Computed values

Crystal  Symmetry  Case  Functional  Remark  Result  measured
rhombohedral ScAlN2  #166  Hg dopant on an Al site, 1 of 8 replaced  HSE06  -  computed width of the largest electronic gap close to E_F 0.669 eV; computed HOMO-LUMO energy gap ΔE_HL 0.000 eV; net spin magnetic moment per cell 1 μ_B; max. atomic spin moment m_s 0.121 μ_B  -
orthorhombic In2SiGeO7  #74  -  PBE+D3(BJ)  -  average electron effective mass 0.22 m₀  -
orthorhombic SnSi  #51  (001) slab, H-passivated thin film, t = 12.2 Å  PBE  doubtful  workfunction 4.32 eV  -
WS2  P63/mmc  As substituting for S, 1 in 16  PBE+D3(BJ)  -  a-axis lattice constant 3.169 Å; c-axis length 11.99 Å; doped-site bond distance d_avg, averaged over the 3 nearest neighbours 2.533 Å; ΔV/V (per-atom volumes) -0.118 %  -
monoclinic InGaAl2O6  #8  Si dopant on an Al site (site 2 of 2), 1 of 6 replaced  PBEsol  -  a-axis lattice constant 12.64 Å; b 3.071 Å; c-axis length 5.852 Å; doped-site bond distance d_avg, averaged over the 4 nearest neighbours 1.661 Å; ΔV/V (per-atom volumes) 1.605 %  -
fluorite-type PtAl2  Fm-3m  -  r²SCAN  -  heat of formation -0.98 eV atom⁻¹  formation enthalpy -252 kJ/mol, or -0.8706 eV/atom (quoted from the de Boer and Pretorius compilations)
monoclinic TeSeO6  #5  -  PBE+D3(BJ)  -  density 4.795 g cm⁻³; ⟨d_NN⟩ 1.859 Å; a-axis lattice constant 5.022 Å; b 8.692 Å; c-axis length 5.081 Å; conventional unit cell angle β 109.1 deg  -
Bi4Te2Se  R-3m  (11-20) surface, 8.8 Å film  PBEsol  -  E_surf 0.50 J m-2  -
TlAlF4  I4/mcm  neutral F vacancy (2-fold site), 24-atom cell  PBEsol  -  computed width of the largest electronic gap close to E_F 3.129 eV; computed HOMO-LUMO energy gap ΔE_HL 0.018 eV  -
trigonal Zn6As3BrCl2  #157  -  PBEsol  -  heat of formation -0.36 eV atom⁻¹  -
BaSrF4  R-3m  (11-20) surface, 8.6 Å film  PBEsol  -  E_surf 0.61 J m-2  -
GaScO3  R-3  -  MACE-MPA-0+D3(BJ) (machine-learned potential)  -  volume 10.8 Å³/atom  -
titanium(III) nitride  -  (001) slab, d_slab = 6.3 Å  PBEsol  -  near-Fermi-level density of states (DOS, window half-width ≈ 0.2 eV) 0.390 states/eV per atom  -
monoclinic Ge2SSe  #11  freestanding sheet, 4L  rev-vdW-DF2  -  computed energy gap 1.09 eV  bulk Ge2SSe (alloy, Pnma): band gap 1.28 eV (optical absorption)
cubic stannic sulfide  #227  (001) slab, d_slab = 7.8 Å  PBEsol  -  computed minimum direct band gap 1.022 eV  bulk SnS2 (P-3m1): smallest direct gap 2.88 eV (optical measurement)
monoclinic Pd2Pt2Si3Ge  #6  -  MACE-MPA-0 (machine-learned potential)  -  Hill shear modulus 57.01 GPa; Hill-averaged Young's modulus 152.5 GPa; maximum phonon frequency at Γ (simulation cell) 342.0 cm^-1; formation energy referenced to the Pmc21 phases of PdPtGe2 and PdPtSi2 -2.000 meV/atom  -